Simulation summary

vdW-DF-cx run on TbIG (Tb3Fe5O12) (remark: 4f moments left out) finished: net magnetic moment = 0.25 μB/atom; vs expt.: saturation moment per atom 0.91 μB (garnet, 0 K)
HSEsol run on Cr (No. 229) (remark: in its own antiferromagnetic order) finished: net magnetic moment = 0.00 μB/atom
PBE+U run on BaMnO3 (No. 186) (remark: in its own antiferromagnetic order) finished: net magnetic moment = 0.00 μB/atom
r2SCAN+D3 run on Eu3S4 (No. 220) finished: net magnetic moment = 2.71 μB/atom
r2SCAN+rVV10 run on Cs2CuCl4 (No. 62) finished: net magnetic moment = 0.07 μB/atom; vs expt.: Cs2CuCl4 (I4/mmm): saturation moment per atom 0.1457 μB (along c, 2 K, magnetometry)
optB88-vdW run on NaCl-type UN finished: net magnetic moment = 0.67 μB/atom
HSE06 run on GdCd4O(BO3)3 (No. 8) (remark: in its own antiferromagnetic order) finished: net magnetic moment = 0.00 μB/atom
LDA run on B2 HfCo (No. 221) finished: net magnetic moment = 0.00 μB/atom
RPBE run on γ-Ni2SiO4 (remark: in its own antiferromagnetic order) finished: net magnetic moment = 0.00 μB/atom
RPBE run on Fe2B2O5 (No. 2) (remark: in its own antiferromagnetic order) finished: net magnetic moment = 0.00 μB/atom
RPBE run on pyrite-type RhSe2 finished: net magnetic moment = 0.00 μB/atom
r2SCAN+D3 run on L12-ordered Fe3Pt finished: net magnetic moment = 2.33 μB/atom; vs expt.: saturation moment per atom 2.2 μB (Cu3Au (L1_2) type, ordered, extrapolated to 0 K, magnetization)
BLYP run on CdCl2-type NiCl2 (R-3m) (remark: it relaxed far from the starting structure) finished: net magnetic moment = 0.67 μB/atom
vdW-DF3-opt2 run on Fe4O5 (No. 63) finished: net magnetic moment = 0.03 μB/atom
SCAN run on MgCr2O4 (Fd-3m) (remark: in its own antiferromagnetic order) finished: net magnetic moment = 0.00 μB/atom
r2SCAN+D4 run on dhcp La finished: net magnetic moment = 0.00 μB/atom